Simulation summary

| Formula | Symmetry | System | Functional | Remark | Result | observed |
|---|---|---|---|---|---|---|
| Ga5PAs2Sb2 | R3m | (11-20) surface, 4.1 Å film | HSE03 | - | calculated smallest direct gap 2.041 eV | - |
| SnSi5 | P3m1 | - | r2SCAN meta-GGA | - | formation energy 0.11 eV/atom | - |
| CrB-type calcium monosilicide | - | - | RPBE | doubtful: it includes the strain energy of another functional's geometry | formation energy -0.49 eV/atom | formation enthalpy -99.21 kJ/mol (powder, 298 K, Knudsen effusion mass spectrometry and microbalance) |
| (11-20) Al2PAs surface | R3m | film 7.9 angstroms in thickness | r2SCAN meta-GGA | doubtful: it includes the strain energy of another functional's geometry | surface energy 0.93 J/m2 | - |
| SnSi4C5 | I-4 | neutral Sn-on-C antisite defect (SnC) (next to 4 Si), 40-atom host supercell, chemical potentials taken from the elemental phases | PET-OMat-S (machine-learned potential) | - | formation energy 6.27 eV | - |
| (111) copper surface | - | film 12.6 angstroms in thickness | PBEsol+D3 | doubtful: it includes the strain energy of another functional's geometry | surface energy 2.51 J/m2 | Cu (Fm-3m): mean surface energy 1.7 J/m² (approximate, solid-vapour) |
| (110) zirconium monosulfide surface | P4/nmm | film 5.1 angstroms in thickness | RPBE | - | density of states within about 0.2 eV of the Fermi level 0.555 states/eV per atom | - |
| Hf4C3N | Pm-3m | Ta at the Hf position (TaHf) (next to 6 C), on 1 of 16 sublattice sites | rSCAN | - | density of states within about 0.4 eV of the Fermi level 0.180 states/eV per atom | - |
| (010) GeCSi6 surface | Cm | film 3.7 angstroms in thickness | DFT (PBE) | - | ionization potential 5.05 eV | - |
| (100) LaCuAl3 surface | I4mm | film 6.4 angstroms in thickness | DFT (PBEsol) | - | mean distance to the nearest neighbour 2.590 Å; distance between the film's outermost nuclei 4.461 Å; shortest distance between two atoms 2.322 Å | - |
| Sc2GaAl3N6 | C2/m | - | r2SCAN meta-GGA | - | mean electronic relative permittivity 6.722 | - |
| BaSi2 | P6/mmm | (11-20) surface, 8.2 Å film | DFT (PBEsol) | - | work function 3.19 eV | - |
| AlZr | P-6m2 | - | DFT (PBE) | - | volume 20.0 Å³/atom | - |
| HfWO4 | Cmmm | - | PET-OMAD-S (machine-learned potential) | - | lowest optical phonon at the zone centre (negative if imaginary) -42.30 cm⁻¹ | - |
| Ti3CN2 | P-3m1 | neutral Ti vacancy (next to 6 N), 24-atom cell, from the pure elements | DFT (PBE) | doubtful: it includes the strain energy of another functional's geometry | formation energy 3.79 eV | - |
| (010) GeSi2C2Sn surface | Cm | film 3.4 angstroms in thickness | DFT (PBE) | - | surface energy 0.82 J/m2 | - |
| Si5Ge3 | P-43m | - | GFN1-xTB (tight binding) | - | volume 22.8 Å³/atom | - |
| (010) α-lithium metaborate surface | - | film 10.9 angstroms in thickness | r2SCAN meta-GGA | - | ionization potential 6.75 eV | - |
| NbAsP | C2/m | neutral P-on-As antisite defect (PAs), calculated in a cell of 36 atoms | r2SCAN meta-GGA | - | density of states within about 0.4 eV of the Fermi level 0.133 states/eV per atom | - |
| RhPt | R-3m | neutral missing Rh atom (VRh), calculated in a cell of 32 atoms | DFT (PBEsol) | - | density of states within about 0.4 eV of the Fermi level 1.545 states/eV per atom | - |
| Ge2SSe | P21/m | two-dimensional structure, 3-layer slab | rev-vdW-DF2 | - | mean distance to the nearest neighbour 2.482 Å; height between the outermost atoms 13.32 Å; mean spacing of the layers 5.362 Å | - |
| V | Im-3m | (110) surface, 6.4 Å film | DFT (PBEsol) | - | work function 4.91 eV | V (Im-3m): work function 4.3 eV |
| (110) L10 iron palladium surface | - | film 9.4 angstroms in thickness | CHGNet 0.3.0 (machine-learned potential) | - | surface energy 0.89 J/m2 | - |
| WMoTe2Se2 | - | two-dimensional structure | PW91 | doubtful: it includes the strain energy of another functional's geometry | energy of mixing from WMoSe4 and WMoTe4 as such sheets 9.559 meV/atom | - |